bare Ru(0001), O atom (bonded to C and Si, and to Ru of the surface; one of 3 alike) of intact adsorbed Si(OEt)4, coverage 0.99 per nm² | RPBE ΔSCF on r2SCAN+rVV10 geometries (remark: not checked against measurements; the hole is probably overscreened in this small cell) | core-level O 1s binding-energy shift (relative to O bonded to C and Si in gaseous Si(OEt)4, after adding the adsorbate-free surface's work function) 0.49 eV
fluorinated wurtzite ZnO(10-10), with 11.9 F per nm², O atom (in CHO2; bonded to C, and to 2 Zn of the surface) of reacted HCOOH (split into CHO2 (on Zn) and H (on O)), coverage 0.75 × 10¹⁴ cm⁻² | r2SCAN ΔSCF on r2SCAN+rVV10 geometries (remark: not checked against measurements; the surface is metastable, as it has a lower form; other products may be lower) | O 1s binding energy shift relative to O bonded to C in gas-phase HCOOH -0.03 eV | O 1s BE shift, initial-state part (reference: O bonded to C in gas-phase HCOOH) 2.12 eV | final-state component ΔE_final of the O 1s shift from O bonded to C in HCOOH gas -2.15 eV
solid C8H5F15Si (SMILES CC[Si](C(F)(F)C(F)(F)F)(C(F)(F)C(F)(F)F)C(F)(F)C(F)(F)F), crystallizing as discrete molecules in P212121, with Z = 4 for the primitive cell | rev-vdW-DF2 | mean distance between bonded silicon and carbon atoms 1.932 Å | intermolecular d_min(F···H) 2.47 Å | minimum intermolecular F–F distance 2.81 Å | intermolecular d_min(F···C) 3.17 Å
fluorinated m-HfO2(-111) slab with F coverage of 18.3 nm⁻², one impact of a neutral 35 eV Ar atom, incident along the normal, aimed at a point 0.1 Å from the middle of the widest gap between the top atoms, on a line that passes 1.73 Å from F 1.0 Å above the top and 1.85 Å from F 0.3 Å above the top, slab at 0 K, depths below the host's highest atom, negative above it | r2SCAN molecular dynamics (remark: one trajectory, not a mean) | projectile dNN (t = 32.2 fs) 1.86 Å | projectile dNN (t = 40.4 fs) 1.80 Å | projectile dNN (t = 49.1 fs) 2.08 Å | projectile dNN (t = 58 fs) 2.71 Å | projectile dNN (t = 67 fs) 3.22 Å | projectile dNN (t = 75.9 fs) 3.62 Å
HCl(ads) on (Co,Si)-terminated CoSi(100) (Si precoverage = 16.2 atoms/nm²), periodic surface cell of 1.17 square nanometres | rev-vdW-DF2 (remark: the surface itself rearranges; the layer rearranges into a lower form than its reference; the layer is metastable) | net adsorbate charge (Bader partitioning of the electron density) -0.11 e | adsorption-induced work function change 0.50 eV | maximum harmonic vibrational wavenumber of the adsorbate 2237 cm^-1
amorphous Al2O3 film on a β-Ga2O3(-201) substrate, O atom (bonded to 3 Al at 1.74 to 1.90 Å; 2.6 Å from the defect's centre; 4.7 Å into the amorphous Al2O3 from the interface) at an O vacancy (charge +2; 5.4 Å into the amorphous Al2O3 from the interface) in a stack | HSE06 ΔSCF (remark: atoms' shifts narrowly missed their lab check; one small model of the interface; the glass has partly ordered; includes a wider rearrangement of the stack; atoms move off their sites) | ΔEB(O 1s) relative to the same atom in the defect-free system 0.70 eV
pseudomorphic Cu on clean cubic TaN(100) | RPBE (remark: the same calculation in r2SCAN+rVV10 missed its lab check on wetting; depends on the slab's thickness, as the crystal is unstable; includes a change of the substrate itself; a form with a torn or sheared substrate is lower; a soft, vacancy-free slab, unlike the real crystal; the slab's layers can slide, which moves energies by 0.2 eV) | per-atom energy of added monolayer 2 with the unstrained bulk metal as zero -0.15 eV
adsorbed SiH on Rh(111) with preadsorbed SiCl at 7.0 per nm², periodic surface cell of 1.01 square nanometres | optB88-vdW//rev-vdW-DF2 (remark: the same calculation in rev-vdW-DF2 missed its lab check on clean surfaces) | formation energy referenced to gas-phase SiH4 and H2 -1.62 eV | E_ads − E_ads(clean surface), positive if weaker 0.11 eV
H-transfer step H2O(ad) + hfac(ad) → OH(ad) + hfacH(ad) on the (111) facet of Cu, Hhfac: hexafluoroacetylacetone (enol), hfac: hexafluoroacetylacetonate | harmonic transition-state theory on r2SCAN+rVV10//rev-vdW-DF2 (remark: the same calculation in rev-vdW-DF2 missed its lab check on barriers) | log10(k_rev/s⁻¹) at 300 °C, per site at unit coverages 12.9
amorphous Ga-Zn-O with Ga:Zn = 5:1, O atom (bonded to 3 Ga; 2.69 Å from the defect) at an O vacancy holding one H (charge +1; as H on metal; the missing O was bonded to 2 Ga and 2 Zn; nearest metals Ga at 1.9 Å, Zn at 2.0 Å, Zn at 2.3 Å, Ga at 2.4 Å and Ga at 3.2 Å) | DFT (r2SCAN) (remark: not checked against measurements; a learned potential made the glass; without the cell's charged background, about 0.2 eV higher per unit of positive charge; with the core hole its sign may differ) | initial-state O 1s binding energy relative to the average for oxygen in the defect-free film 0.41 eV | initial-state oxygen 1s core-electron binding energy minus that of the same atom without the defect 0.41 eV
platinum (Pt) (No. 225), Ta on Pt's site at the intrinsic stacking fault on (111) | DFT (r2SCAN) | Bader charge of Ta at the site nearest the fault plane 1.92 e | shortest interatomic distance from Ta at the site adjacent to the fault plane (closest site) 2.758 Å | Bader charge of Ta far from the fault 1.92 e | shortest interatomic distance to Ta at a site far from the fault 2.75 Å | relaxation volume far from the fault 1.5 Å3
alpha-La3Al11, a is the shortest and c the longest lattice vector | DFT (r2SCAN) | a-axis length 4.437 Å | lattice parameter b 10.075 Å | c-axis length 13.159 Å [experiment: a = 4.431 Å (diffraction, on the paper's own axes)]
Ru(EtCp)2 adsorbed on Si0.5Ge0.5(100), with OH on each dimer's Si and H on its Ge, on alternate sides of the row, coverage 0.82 per nm², intact | r2SCAN+rVV10 (remark: one random arrangement of the alloy) | shortest nonbonded Ru···H distance between adsorbate Ru and surface H 2.63 Å | largest Δd(Ru-C) on adsorption 0.018 Å | largest adsorption-induced change in C-C bond length 0.010 Å
dizirconium silicide (Zr2Si) (No. 140), 0.2 at% Zr above stoichiometry | r2SCAN + transition-state theory with r2SCAN vibrations (remark: this method missed its lab check on diffusion in compounds; a lower path may exist) | local Arrhenius slope −kB ∂ln D/∂(1/T) at 300 °C for net-transport, non-tracer D of Si along c 1.95 eV | log10 D_Si (cm²/s) at 100 °C, ∥ c, net transport, not tracer -29.3 | log10 D_Si (cm²/s) at 300 °C, ∥ c, net transport, not tracer -20.0 | log10 D_Si (cm²/s) at 400 °C, ∥ c, net transport, not tracer -17.5 | D0,c(Si), net-transport diffusivity, not tracer 0.001 cm²/s | activation volume for net-transport (non-tracer) diffusion of Si along the c axis 0.49 atomic volumes
rutile germanium(IV) oxide, As_i, best-case growth conditions for incorporation, μ_As = 0 eV with the elemental standard state as zero | r2SCAN with HSE06 band edges (remark: a lower state may be missing; not checked against measurements) | defect formation energy at the valence band maximum (q = +2) 2.24 eV | defect formation energy at the valence band maximum (q = +1) 5.16 eV
0.25 ML O(fcc)/Ir(111)-(2×2), C atom (bonded to 2 O and C, and to O of the surface) of intact adsorbed CF3COOH, coverage 0.98 × 10¹⁴ cm⁻² | r2SCAN+rVV10 (remark: at best metastable, as a reacted form is lower; a bond of the surface opens) | smallest bond length d(C–O) 1.33 Å | largest bond length d(C–O) 1.63 Å | internuclear distance of the carbon-carbon bond 1.55 Å | d(C–O_surf) 1.32 Å | height relative to the topmost heavy atom of the surface before adsorption 1.2 Å
CF3COOH on NH-terminated TiN(111), with 1 ML NH in the next-layer N sites, molecular adsorption, coverage 1.08 nm⁻² | r2SCAN+rVV10 (remark: an idealized termination) | O-H(ads)···N hydrogen bond length (shortest, H···N) 1.67 Å | largest Δd(O-H) on adsorption 0.063 Å | largest Δd(C-O) on adsorption -0.024 Å | largest Δd(C-F) on adsorption 0.003 Å
a-InGaZnO (In:Ga:Zn = 3:2:1) with one O atom replaced by N, site: O, original bonds: O–Ga 1.86 Å, O–Ga 1.95 Å, O–In 2.15 Å | hybrid DFT (HSE06) (remark: a learned potential made the glass; not checked against measurements, and a related check on crystals missed; a single hole may be bound too weakly; one site in one model) | correlation energy U 0.20 eV
aqueous complex formation ([Sn(H2O)5]^2+ + C3H4N2 = [Sn(C3H4N2)(H2O)3]^2+ + 2 H2O), ligand, in any protonation state: imidazole | LC-ωPBE-D3(BJ)/SMD//B3LYP-D4 with no outer waters (remark: the same calculation in ωB97M-V/SMD missed its lab check; the method's mean absolute error on like measurements is 8.8 log units) | base-10 logarithm of the binding constant K at 25 °C 7.2
TS for gas-phase activation of CH3CH2I by RhCl(CO) via oxidative addition to form Rh(C2H5)ClI(CO), reaction path with spin multiplicity 1 | ωB97X-D3(BJ) | bond-breaking C···I distance 2.40 Å | Mayer bond order for the C-I bond being cleaved 0.69 | distance between the Rh and C atoms of the bond being made 2.31 Å | forming-bond Rh-C Mayer BO 0.35 | distance between the Rh and I atoms of the bond being made 2.60 Å | forming-bond Rh-I Mayer BO 0.65
clean Cu2O(111), ordered monolayer of the phosphonic acid C7H9O3P (R-PO(OH)2 → RPO3H* + H*, R = benzyl, H* on a surface anion) | r2SCAN+rVV10 on rev-vdW-DF2 geometries (remark: not checked against measurements; a non-stoichiometric surface may be more stable; a small difference, which magnifies errors; at one density or more, not every molecule is bonded to the surface; at one density or more, protons moved, so the layer isn't quite the equation's product; at one density or more, includes a rearrangement of the surface) | reaction energy per additional molecule as coverage goes from 3.23 to 4.84 nm⁻² (negative if favourable) -1.6 eV
amorphous InGaZnO4, In atom (with a share of the trapped electrons; neighbours O at 2.15, 2.25, 2.29 and 2.31 Å; nearest metal Zn at 2.88 Å; 2.98 Å from the defect) at interstitial H (charge -1; as a hydroxyl; nearest metals Zn at 2.3 Å, Ga at 2.3 Å, Ga at 2.5 Å, Ga at 2.6 Å and Zn at 2.9 Å) | r2SCAN ΔSCF (remark: not checked against measurements; a learned potential made the glass; it may ionize in a larger cell; metals trap two of the electrons, and in HSE06 such forms are almost never as stable as charge +1; without the cell's charged background, about 0.2 eV higher per unit of positive charge) | ΔBE(In 3d) relative to the In mean in the defect-free film -0.91 eV
an isolated pair of neutral Na and Te atoms, lowest electronic state found, relative to the separate atoms | scalar-relativistic Hartree-Fock (remark: not checked against measurements; the basis may hold a barely bound electron too tightly) | V(r = 0.2 Å) 10218.2 eV | V(r = 0.4 Å) 2081.4 eV
(21-30)-oriented 180° domain wall in Al0.583Sc0.417N with the wurtzite structure, IDB*, kink density 1 per 2.5 cells, wall displacement via kink migration, single random-alloy realization, 216 sites | r2SCAN+rVV10 | mean Al bond length inside a domain 1.917 Å | mean Sc bond length inside a domain 2.088 Å | Al mean bond length (domain wall) 1.919 Å | Sc mean bond length (domain wall) 2.079 Å
a free-standing (-101) film of 8 cation layers cut from monoclinic (P21/c) ZrO2, with 1 NH3 taken up on each face per 35 Å² cell | LDA on r2SCAN+rVV10 geometries (remark: not checked against measurements) | surface energy (mean of both faces, relative to the crystal and free NH3 at 0 K) 0.87 J m-2 | excess energy over the bulk monoclinic (P21/c) polymorph and free NH3 molecules at 0 K 239.9 meV per cation | average adsorption energy E_ads per NH3 molecule, referenced to the clean slab (negative if favourable) -1.431 eV
a 3-atom Co cluster on bare Si(100), with buckled dimers (p(2×2)), lowest form found, unreacted with the surface | r2SCAN+rVV10 (remark: this method missed its lab check; an atom lies within the surface; rests on an intact structure that is metastable against reacting with the surface; the reference is hcp Co, though this method puts fcc lower) | formation energy per atom relative to the bulk metal 0.99 eV
Er-doped polar orthorhombic HfO2 (Pca2₁) with Er on 6.25% of cation sites and charge-compensating vacancies on 1.56% of O sites, stress-free, Hf30Er2O63 SQS supercell, one configuration | r2SCAN+rVV10 | mean Bader charge on Er atoms 2.20 e | mean Bader charge on Hf atoms 2.73 e | mean Bader charge on O atoms -1.37 e
(10-14)-oriented MgCl2 surface, reaction Mg(py)2* + 2 Cl* → Mg vacancy + MgCl2(py)2(g) (py = pyridine) at a top Mg atom (originally bonded to 5 Cl), in-plane supercell area: 1.56 nm2 | RPBE//r2SCAN+rVV10 (remark: not checked against measurements; a state may be metastable) | desorption energy of the volatile etch product 0.28 eV
P adsorbed on a freestanding phosphorene monolayer | rev-vdW-DF2 | favored charge state with the Fermi energy at the gap centre 0.00 e
oxygen at the Σ3 (110) twist boundary in body-centered cubic molybdenum, 0.84 nm² per solute atom | DFT (r2SCAN) (remark: this method missed its lab check) | lowest segregation energy, referenced to an interstitial site in bulk Mo (negative values favour segregation) -1.50 eV
reaction Ni(acac)* + O* → Ni* + CH3C(O)2CHC(CH3)O* on Ni(111), acac: acetylacetonate | harmonic transition-state theory on RPBE//rev-vdW-DF2 (remark: only an estimate, as no saddle converged) | base-10 logarithm of the per-site forward rate constant in s⁻¹ at 200 °C and unit coverages -15.6 | base-10 logarithm of the per-site forward rate constant in s⁻¹ at 300 °C and unit coverages -10.8 | base-10 logarithm of the per-site forward rate constant in s⁻¹ at 400 °C and unit coverages -7.5 | log10(k_rev/s⁻¹) at 300 °C, per site at unit coverages 10.9
isolated system of one neutral chlorine atom and one neutral strontium atom, lowest-lying state found, measured from the free-atom dissociation limit | scalar-relativistic LDA (remark: not checked against measurements) | V(r = 0.5 Å) 1230.3 eV | V(r = 0.6 Å) 701.9 eV | V(r = 0.7 Å) 438.6 eV | V(r = 0.8 Å) 287.7 eV | V(r = 0.9 Å) 191.2 eV | V(r = 1 Å) 126.3 eV